In5GaAs2P4 in P1 by DFT-PBEsol → mean atomic volume 25.3 Å³ per atom
InGaS2 in R3m, ultrathin sheet, 2 layers by rev-vdW-DF2 (remark: doubtful) → valence band maximum below the vacuum level 6.53 eV
purple plague (AuAl2) in Fm-3m, (111) surface, 3.5 Å film by DFT-r2SCAN (remark: doubtful: the k-mesh, or the interpolation on it, may be too coarse) → WF 4.15 eV
BeZn3S3Se in R3m, (11-20) surface, 9.4 Å film by PBE+D3(BJ) → electron affinity χ 3.36 eV
Ge4S4Te3Se, ultrathin sheet by DFT-HSE06 (remark: doubtful: this k-mesh is coarse for a metal) → WF 4.72 eV
δ-MoN in P63mc, neutral N vacancy (site 2 of 2), 32-atom cell, N-rich by DFT-PBEsol → formation energy E_f 2.00 eV
CdHgSSe(11-20) surface in R3m, 8.4 Å film by DFT-HSE06 → electron affinity χ 4.19 eV
Zr2CN in P-3m1, B replacing C (site 2 of 2), 1 in 9 by DFT-PBE → electronic DOS in a window of about ±0.4 eV centered on the Fermi energy 0.239 states/eV per atom
Ga2Al2P3Cl3, (100) film, about 10 Å thick (on the ordered crystal's own axes) by DFT-PBEsol → theoretical Eg 1.30 eV
CuAlTi2O6 in R3, neutral O vacancy (site 1 of 2), 40-atom cell, from the pure elements by SevenNet-0 (machine-learned potential) → formation energy E_f 4.89 eV
S in P3221 by revPBE+D3(BJ) → compression modulus 23 GPa; vs experiment: S (amorphous, glassy): bulk modulus 7.9 GPa (273 K)
Hf4AuCu(100) surface in C2/m, 11.4 Å film by DFT-PBE → electronic DOS in a window of about ±0.2 eV centered on the Fermi energy 1.605 states/eV per atom
HfO2(100) surface in P42/nmc, 3.6 Å film by MACE-MPA-0 (machine-learned potential) → surface formation energy 0.90 J/m²
CdHgSTe in R3m by DFT-PBEsol (remark: doubtful) → VRH shear modulus G 13.02 GPa, Young's modulus E in the Hill approximation 35.82 GPa, elastic stiffness coefficient c11 68.01 GPa, elastic stiffness coefficient c12 38.58 GPa, elastic stiffness coefficient c13 35.22 GPa, elastic stiffness coefficient c33 80.34 GPa
Ca2N(11-20) surface in R-3m, 5.4 Å film by DFT-PBE → electronic DOS in a window of about ±0.2 eV centered on the Fermi energy 0.631 states/eV per atom
W3Pd3Si2Ge in P-6 by DFT-PBEsol → mean atomic volume 14.4 Å³ per atom
Li2Mg(100) surface in Cmcm, 9.8 Å film by r²SCAN+D3(BJ) → WF 3.53 eV
BeZrB(11-20) surface in P-6m2, 6.8 Å film by DFT-PBEsol → surface formation energy 3.14 J/m²
Ni2In3(0001) surface in P-3m1, 5.3 Å film by DFT (LDA) → WF 4.57 eV
cotunnite-type PbF2(010) surface, 5.8 Å film by DFT-PBEsol → valence band maximum below the vacuum level 6.13 eV
YAlO3 in R32, Ti replacing Y, 12.5% Ti by DFT-r2SCAN → M_tot per cell 0.999 μB, maximum local spin moment 0.780 μB
C in R-3m, sheet, 1 layer by LAK (remark: doubtful) → WF 4.21 eV; vs experiment: C (graphene, P63/mmc): work function 4.6 eV (monolayer)
face-centered cubic Au(001) surface, 8.3 Å film by DFT-r2SCAN → electronic DOS in a window of about ±0.2 eV centered on the Fermi energy 0.291 states/eV per atom
YScAlN3 in P3m1 by DFT-PBE → directionally averaged hole effective mass (harmonic mean) 0.430 m_0, VRH shear modulus G 109.7 GPa, Young's modulus E in the Hill approximation 275.8 GPa, elastic stiffness coefficient c11 348.8 GPa, elastic stiffness coefficient c12 126.5 GPa